* Sr2HfSnO6 [I4/m]: DFT (PBEsol) density 7.072 g/cm³, mean distance to the nearest neighbour 2.164 Å, lattice constant a 5.698 Å, lattice constant c 8.221 Å, mean distance from the Sr site to its 12 nearest neighbours 2.879 Å
* Ta [Fm-3m]: DFT (PBEsol) density 16.54 g/cm³, mean distance to the nearest neighbour 2.951 Å, lattice constant a 4.173 Å, mean distance from the Ta site to its 12 nearest neighbours 2.951 Å [experimental value: Ta (cubic, Im-3m): density = 16.6 g/cm³]
* rhombohedral LaGaO3 [R-3c]: DFT (PBEsol) density 7.282 g/cm³, mean distance to the nearest neighbour 2.060 Å, lattice constant a 5.526 Å, lattice constant c 13.28 Å, mean distance from the Ga site to its 6 nearest neighbours 1.975 Å [experimental value: a = 5.579, c = 13.54 Å (high-temperature, LaAlO3 type, high-temperature phase, hexagonal axes); LaGaO3 (perovskite, Pnma): density = 7.208 g/cm³ (from unit-cell volume)]
* antifluorite Li2Se [Fm-3m]: DFT (r2SCAN) density 2.892 g/cm³, mean distance to the nearest neighbour 2.587 Å, lattice constant a 5.974 Å, mean distance from the Li site to its 4 nearest neighbours 2.587 Å [experimental value: density = 2.83 g/cm³ (fluorite, X-ray), a = 6.002 Å (antifluorite)]
* indium gallium aluminum antimonide InGaAl2Sb4 [Pm]: DFT (PBE) density 4.762 g/cm³, mean distance to the nearest neighbour 2.711 Å, lattice constant a 7.346 Å, lattice constant b 4.462 Å, lattice constant c 7.718 Å, β of the conventional cell 90.04 °
* lithium lanthanum magnesium phosphide LiLaMgP2 [Pmmm]: DFT (PBE) density 4.002 g/cm³, mean distance to the nearest neighbour 2.622 Å, lattice constant a 4.102 Å, lattice constant b 4.104 Å, lattice constant c 5.721 Å, mean distance from the Mg site to its 8 nearest neighbours 2.781 Å
* NaS [P-62m], at 6 GPa: DFT (r2SCAN) density 2.383 g/cm³, mean distance to the nearest neighbour 2.420 Å, shortest distance from Na to another atom 2.698 Å [experimental value: NaS (α, Na2O2 type, P-62m) at ambient pressure: density = 2.01 g/cm³]
* In [I-43d], -3% (001) biaxial strain: DFT (r2SCAN) density 7.289 g/cm³, mean distance to the nearest neighbour 3.137 Å, shortest distance from In to its first shell of neighbours 3.137 Å, longest distance from In to its first shell of neighbours 3.253 Å, strain normal to the (001) plane 4.792 % [experimental value: unstrained In (face-centred tetragonal, I4/mmm): density = 7.29 g/cm³ (293 K, X-ray diffraction)]
* Nb3GeS4O [P-6m2]: DFT (PBE) density 4.734 g/cm³, mean distance to the nearest neighbour 2.347 Å, lattice constant a 7.376 Å, lattice constant c 3.690 Å, mean distance from the Nb site to its 5 nearest neighbours 2.572 Å
* SrMg2Sb2 [P-3m1]: DFT (PBE) density 4.092 g/cm³, mean distance to the nearest neighbour 2.995 Å, lattice constant a 4.751 Å, lattice constant c 7.883 Å, mean distance from the Sb site to its 4 nearest neighbours 2.900 Å [experimental value: density = 4.2 g/cm³ (Al2CaSi2 type, X-ray density), a = 4.7, c = 7.83 Å (diffraction)]
* In2GaSbAs2 [P3m1]: DFT (PBEsol) density 5.546 g/cm³, mean distance to the nearest neighbour 2.615 Å, lattice constant a 4.309 Å, lattice constant c 10.63 Å, mean distance from the Sb site to its 4 nearest neighbours 2.714 Å
* GeZr3O8 [Amm2]: DFT (PBE) density 5.764 g/cm³, mean distance to the nearest neighbour 1.970 Å, lattice constant a 3.632 Å, lattice constant b 6.930 Å, lattice constant c 10.86 Å, mean distance from the Ge site to its 4 nearest neighbours 1.913 Å
* lithium magnesium manganese oxide Li2MgMn3O8 [R-3m]: DFT (PBE) density 3.897 g/cm³, mean distance to the nearest neighbour 1.928 Å, lattice constant a 5.770 Å, lattice constant c 14.68 Å, mean distance from the Mg site to its 6 nearest neighbours 2.067 Å
* cesium platinum iodide Cs2PtI6 [Fm-3m]: DFT (PBEsol) density 5.661 g/cm³, mean distance to the nearest neighbour 2.968 Å, lattice constant a 11.28 Å, mean distance from the I site to its first shell of neighbours 2.676 Å [experimental value: a = 11.158 Å (diffraction)]
* scandium cobalt nickel oxide Sc2CoNiO6 [P4mm]: DFT (PBEsol) density 4.789 g/cm³, mean distance to the nearest neighbour 1.892 Å, lattice constant a 3.515 Å, lattice constant c 8.518 Å, mean distance from the Sc site to its first shell of neighbours 2.278 Å
* alpha-CsSnI3: DFT (r2SCAN) density 4.316 g/cm³, mean distance to the nearest neighbour 3.380 Å, lattice constant a 6.243 Å, mean distance from the Sn site to its 6 nearest neighbours 3.121 Å [experimental value: a = 6.219 Å (α, cubic perovskite, high-temperature phase, stable above 426 K)]
* GeSnSe2Te [R3m]: rVV10 density 5.731 g/cm³, mean distance to the nearest neighbour 2.826 Å, lattice constant a 4.066 Å, lattice constant c 28.96 Å, mean distance from the Ge site to its 3 nearest neighbours 2.696 Å
* hexagonal close-packed Pd: DFT (PBEsol) density 12.11 g/cm³, mean distance to the nearest neighbour 2.718 Å, lattice constant a 2.718 Å, lattice constant c 4.563 Å, mean distance from the Pd site to its 12 nearest neighbours 2.744 Å [experimental value: Pd (Fm-3m): density = 12 g/cm³ (at STP)]
* α-Hf: DFT (PBEsol) density 13.76 g/cm³, mean distance to the nearest neighbour 3.092 Å, lattice constant a 3.156 Å, lattice constant c 4.995 Å, mean distance from the Hf site to its 12 nearest neighbours 3.124 Å [experimental value: density = 13.3 g/cm³ (hcp, 298 K), a = 3.2, c = 5.08 Å (hcp, 298 K)]
* Al4PAs3 [Cm]: DFT (PBE) density 3.305 g/cm³, mean distance to the nearest neighbour 2.435 Å, lattice constant a 13.30 Å, lattice constant b 4.015 Å, lattice constant c 6.947 Å, β of the conventional cell 100.1 °
* lithium indium bismuth sulfide Li2InBiS4 [C2/m]: DFT (PBEsol) density 4.950 g/cm³, mean distance to the nearest neighbour 2.631 Å, lattice constant a 12.51 Å, lattice constant b 3.820 Å, lattice constant c 6.642 Å, β of the conventional cell 100.1 °
* B2 NiSi [Pm-3m]: DFT (PBEsol) density 6.523 g/cm³, mean distance to the nearest neighbour 2.430 Å, lattice constant a 2.806 Å, mean distance from the Ni site to its 8 nearest neighbours 2.430 Å [experimental value: NiSi (Pnma): density = 5.93 g/cm³]
* Cs [Im-3m], -1.6% uniaxial strain along [001]: DFT (r2SCAN) density 1.797 g/cm³, mean distance to the nearest neighbour 5.424 Å, shortest distance from Cs to its first shell of neighbours 5.424 Å, longest distance from Cs to its first shell of neighbours 5.424 Å [experimental value: unstrained Cs (Im-3m): density = 1.9 g/cm³ (at STP)]
* Ga2NP [R-3m]: DFT (PBEsol) density 5.967 g/cm³, mean distance to the nearest neighbour 2.281 Å, lattice constant a 3.219 Å, lattice constant c 17.16 Å, mean distance from the Ga site to its 6 nearest neighbours 2.352 Å
* Na2LiBiO4 [P-6m2]: DFT (PBE) density 4.727 g/cm³, mean distance to the nearest neighbour 2.175 Å, lattice constant a 3.823 Å, lattice constant c 9.043 Å, mean distance from the Bi site to its 5 nearest neighbours 2.135 Å
* Hf4VCN4 [R3m]: DFT (PBEsol) density 12.63 g/cm³, mean distance to the nearest neighbour 2.206 Å, lattice constant a 3.160 Å, lattice constant c 38.00 Å, mean distance from the V site to its 6 nearest neighbours 2.143 Å
* SnGe7S8 [Cm]: rVV10 density 4.038 g/cm³, mean distance to the nearest neighbour 2.491 Å, lattice constant a 8.810 Å, lattice constant b 7.545 Å, lattice constant c 10.93 Å, β of the conventional cell 90.00 °
* full-Heusler FeCo2Si, -0.5% (001) biaxial strain: DFT (PBEsol) density 7.791 g/cm³, mean distance to the nearest neighbour 2.408 Å, shortest distance from Si to its first shell of neighbours 2.408 Å, longest distance from Si to its first shell of neighbours 2.408 Å, strain normal to the (001) plane 0.789 %
* gold copper vanadium selenide AuCuV2Se4 [P-6m2]: DFT (PBE) density 7.293 g/cm³, mean distance to the nearest neighbour 2.418 Å, lattice constant a 3.354 Å, lattice constant c 15.85 Å, mean distance from the Se site to its 4 nearest neighbours 2.464 Å
* Cd4SSe3 [Pmmm]: DFT (r2SCAN) density 6.689 g/cm³, mean distance to the nearest neighbour 2.788 Å, lattice constant a 3.978 Å, lattice constant b 5.632 Å, lattice constant c 7.964 Å, mean distance from the Cd site to its 6 nearest neighbours 2.815 Å
* Sc-Ti-Sn compound ScTi6Sn6 [P6/mmm]: DFT (PBE) density 6.425 g/cm³, mean distance to the nearest neighbour 2.882 Å, lattice constant a 5.687 Å, lattice constant c 9.636 Å, mean distance from the Ti site to its 10 nearest neighbours 2.884 Å
* cubic perovskite BaTiO3, -1.2% (001) biaxial strain: DFT (r2SCAN) density 6.155 g/cm³, mean distance to the nearest neighbour 2.147 Å, shortest distance from Ba to its first shell of neighbours 2.793 Å, longest distance from Ba to its first shell of neighbours 2.822 Å, strain normal to the (001) plane 0.886 % [experimental value: unstrained BaTiO3 (cubic perovskite, Pm-3m): density = 6 g/cm³]